Simulation summary

Task: estimate the GGA-PBE result for the cesium nickel zirconium fluoride Cs2Ni3ZrF12 in R-3m, rhombohedral (remark: doubtful).
Answer: m_h* (harmonic average over directions) 1.532 mₑ and max. atomic spin moment m_s 1.723 μ_B

Task: estimate the r²SCAN+D3(BJ) result for W2SSeTe2 in P3m1.
Answer: V/N 22.2 A^3/atom

Task: estimate the r²SCAN+D3(BJ) result for ZnCdB4H16 in Cmm2.
Answer: V/N 8.4 A^3/atom

Q: What does MACE-MPA-0 (machine-learned potential) give for B2 Cd1 O6 Zr1 in R-3, rhombohedral (+1% biaxial strain in the (0001) plane)?
A: The total energy per atom referenced to zero strain is 1.818 meV per atom and the avg. in-plane stress (+ = tension) is 2.536 GPa.

Task: estimate the r²SCAN result for C1 Ge1 Nb2 in R-3m, rhombohedral.
Answer: calculated density 7.701 g cm⁻³, average nearest-neighbor distance 2.341 angstrom, cell length a 3.225 angstrom, lattice parameter c 19.43 angstrom and average nearest-neighbor distance at the 6-coordinate Ge site 2.795 angstrom
Measurements on C1 Ge1 Nb2 (P63/mmc) find a density of 7.7 g/cm³ (theoretical density from lattice parameters).

Task: estimate the PBE+D3(BJ) result for CdSn3Mg2O6 in P4mm.
Answer: calculated lowest direct bandgap 0.790 eV

Task: estimate the r²SCAN result for Ba2SrTi3O9 in Amm2.
Answer: calculated band-gap energy 2.61 eV

Q: What does GGA-PBE give for Ti4C3N in Pm-3m (on the lattice of Hf4C3N)?
A: The bulk modulus B_0 is 95 GPa.

Q: What does PET-OMat-S+D3(BJ) (machine-learned potential) give for the bismuth iodide BiI3 in P-31m, trigonal?
A: The V/N is 42.4 A^3/atom.
Experiment gives BiI3 (R-3) a volume of 42.23 Å³/atom (diffraction).

Task: estimate the GGA-PBEsol result for the tantalum tungsten titanium nitride TaWTi2N4 in P3m1, trigonal (+1.6% uniaxial strain along [0001]).
Answer: mean strain normal to the load axis -0.389 %

Task: estimate the GFN1-xTB (tight binding) result for Ge1 Si1 Sn2 in Pmm2, orthorhombic (-1.5% uniaxial strain along [100]).
Answer: total energy per atom referenced to zero strain 1.303 meV per atom and longitudinal stress in uniaxial tension (+) or compression (−) -0.829 GPa

Task: estimate the GGA-PBE result for LiCo6P4 in P-6m2 (-3% biaxial strain in the (11-20) plane).
Answer: strain perpendicular to the (11-20) plane 2.460 %

Task: estimate the SevenNet-l3i5 (machine-learned potential) result for diamond cubic Si.
Answer: Hill shear modulus 48.17 GPa, Hill Young's modulus E_H 123.1 GPa, elastic stiffness c11 141.9 GPa, elastic stiffness c12 67.77 GPa, elastic stiffness c44 57.40 GPa and ν_H 0.278
Experiment gives it a shear modulus of 68.1 GPa (treated as isotropic solid), a Young's modulus of 160 GPa (roughly), a C11 of 166 GPa (diamond, ultrasonic wave propagation), a C12 of 65.23 GPa (single crystal, 298 K), a C44 of 79.6 GPa (cubic, single crystal, 298 K) and a Poisson's ratio of 0.28 (cubic).

Task: estimate the GGA-PBE result for the lithium copper chloride Li6CuCl8 in Fm-3m, cubic.
Answer: formation energy -1.56 eV per atom

Task: estimate the GGA-PBE result for the manganese cobalt copper germanide Mn2CoCuGe2 in P-6m2, hexagonal.
Answer: net magnetization 0.94 Bohr magnetons per atom

Task: estimate the GGA-PBEsol result for Al1 N1 O4 in P3121, trigonal.
Answer: electron effective mass 0.56 mₑ

Q: What does GGA-PBE give for WMo3Co4 in P-6m2?
A: The calculated band-gap energy is 0.00 eV.

Task: estimate the GGA-PBEsol result for matlockite-type PbFI.
Answer: electron effective mass 0.43 mₑ

Task: estimate the GW (G₀W₀@PBE) result for HfSnS2Se2 in P3m1 (-1.5% uniaxial strain along [11-20]).
Answer: calculated lowest direct bandgap 2.041 eV

Q: What does GGA-PBE give for Ta2VN3 in P-6 (remark: doubtful)?
A: The average DOS within approximately ±0.2 eV of the Fermi level is 0.196 states/eV per atom.

Task: estimate the GGA-PBEsol result for the cadmium mercury sulfide CdHg5S6 in P1, triclinic.
Answer: V/N 23.0 A^3/atom

Task: estimate the r²SCAN result for γ-Si3N4.
Answer: cell length a 7.731 angstrom, calculated density 4.033 g cm⁻³, average nearest-neighbor distance 1.803 angstrom, shortest Si nearest-neighbour distance 1.773 angstrom and longest Si bond length in the first coordination shell 1.877 angstrom
Experiment gives Si3N4 (Fd-3m) a = 7.738 Å (cubic spinel (gamma), powder, quoted from earlier experiment) and a density of 3.93 g/cm³ (γ, structural data).

Q: What does PBE+U give for V2Ni3P2O14 in P-1?
A: The max. atomic spin moment m_s is 1.730 μ_B.

Q: What does GGA-PBE give for wurtzite BeTe in P63mc, hexagonal (+1.5% biaxial strain in the (0001) plane, other dimensions held)?
A: The total energy per atom referenced to zero strain is 4.015 meV per atom and the avg. in-plane stress (+ = tension) is 2.063 GPa.

Task: estimate the PET-OMAD-S+D3(BJ) (machine-learned potential) result for NaPSeTe in P3m1.
Answer: V/N 29.4 A^3/atom

Task: estimate the GGA-PBE result for intermetallic AuCuSn2 in Pnnm, orthorhombic.
Answer: formation energy -0.11 eV per atom

Q: What does MEAM (force field) give for intermetallic Co3Fe5 in Cmm2, orthorhombic (at 12 GPa)?
A: The V/N is 10.9 A^3/atom.

Task: estimate the HSE result for Hf2 S7 Se1 Sn2 in Cm, monoclinic (+3% uniaxial strain along [001], other dimensions held).
Answer: calculated band-gap energy 0.76 eV

Task: estimate the MS2 result for an ultrathin sheet of cobalt telluride CoTe2 (+1% biaxial strain in its plane).
Answer: WF 5.36 eV

Task: estimate the HSE06@PBE result for HfZrO4 in P-4m2.
Answer: calculated band-gap energy 6.29 eV

Q: What does GGA-PBE give for the tin carbide SnC in P63mc, hexagonal?
A: The V/N is 16.4 A^3/atom.

Task: estimate the SevenNet-0 (machine-learned potential) result for the nickel oxide NiO in F-43m, cubic.
Answer: bulk modulus B_0 120 GPa
As measured, NiO (bunsenite, Fm-3m) has a bulk modulus of 199 GPa (298 K, isothermal).